Computed values

AlScIn2N4 (Cm) by GGA-PBE => cell volume per atom 14.2 Å³/atom
ZnNa2S2 (Ibam) by LDA => harmonic average of the effective mass of holes over crystal directions 0.642 mₑ
ReW3 (Immm), [010] axis strained uniaxially by +1.6% by r²SCAN => cell volume per atom 15.8 Å³/atom
VNbN2 (Pmm2) by SevenNet-l3i5 (machine-learned potential) => lowest Γ-point phonon frequency excluding acoustic modes (imaginary reported as negative) -108.6 1/cm
VZr11O24 (Pmm2) by GGA-PBE => magnetization M 0.03 μB/atom
Co4GeSi (P-6m2) by PW91 => formation energy per atom -0.16 eV/atom
WSSe (R3m) by PBE+D3(BJ) => density ρ 8.807 g cm⁻³, mean nearest-neighbor separation 2.452 angstrom, lattice parameter a 3.218 angstrom, lattice constant c 18.60 angstrom, ⟨d_NN⟩ (W site, 6-fold coordination) 2.471 angstrom
4H-SiC, under biaxial strain of +4.5% in the (0001) plane, other dimensions fixed by GGA-PBEsol => mean nearest-neighbor separation 1.911 angstrom, shortest Si–neighbor distance in the first coordination shell 1.907 angstrom, maximum first-shell Si–neighbour separation r_max 1.957 angstrom
MgCaF4 (Cmc21), under 8 GPa by HSE06@PBE => calculated direct gap E_g,dir 9.317 eV
Mn2AlNbS6 (R3), on the lattice of Cd2AlNbS6 by GGA-PBEsol => magnetization M 1.00 μB/atom
ZrSi3O8 (Fmm2), [001] axis strained uniaxially by -3% by rigid-ion Morse (force field) => cell volume per atom 21.0 Å³/atom
Eu2Tl2In (Pbam) by PBE+U => highest spin moment of any atom 6.760 μ_B
Zr2Hf3N5 (R-3m) by GGA-PBE => density of states within about 0.2 eV of the Fermi energy 0.332 states/eV per atom
NbBiO4 (Pnna), [100], [010] shear strain component = +3% by r²SCAN (remark: doubtful) => average electron effective mass 1.09 mₑ
phoenicochroite (Pb2CrO5), [100] axis strained uniaxially by +0.8% by PET-MAD-S 1.6 (machine-learned potential) => cell volume per atom 16.3 Å³/atom; vs measured: unstrained Pb2CrO5 (C2/m): volume = 15.86 Å³/atom (diffraction)
TiSnBa2O6 (P4/mmm), [100] axis strained uniaxially by +2% by rigid-ion Morse (force field) => elastic strain energy 2.790 meV per atom, stress along the uniaxial loading direction (positive for tension) 3.259 GPa
WVNbHfO8 (Pmmm) by GGA-PBEsol => magnetization M 0.18 μB/atom
MgKAs (P4/nmm), -1.5% (100) biaxial strain by GGA-PBE => lowest Γ-point phonon frequency excluding acoustic modes (imaginary reported as negative) 99.70 1/cm
MoW (Ama2), +0.8% (010) biaxial strain by r²SCAN => density of states within about 0.2 eV of the Fermi energy 0.371 states/eV per atom, elastic strain energy 2.897 meV per atom, mean biaxial stress (tension positive) 3.749 GPa
TaZrSiGe (Pmm2), under 16 GPa by r²SCAN => cell volume per atom 15.8 Å³/atom
GeAs2S2Te2 (Imm2), under 1 GPa by r²SCAN => lattice parameter a 5.398 angstrom, cell length b 5.679 angstrom, lattice constant c 11.25 angstrom, density ρ 5.219 g cm⁻³, mean nearest-neighbor separation 2.424 angstrom, shortest Ge–neighbor distance in the first coordination shell 2.227 angstrom
BaPSe3 (P21/c), [001] axis strained uniaxially by +1.6% by HSE06@PBE => calculated direct gap E_g,dir 3.132 eV
rock-salt NaBr (Fm-3m) by GGA-PBEsol => cell volume per atom 26.0 Å³/atom; vs measured: volume = 26.64 Å³/atom (diffraction)
Ge3SiO8 (C2/m) by r²SCAN => cell volume per atom 8.9 Å³/atom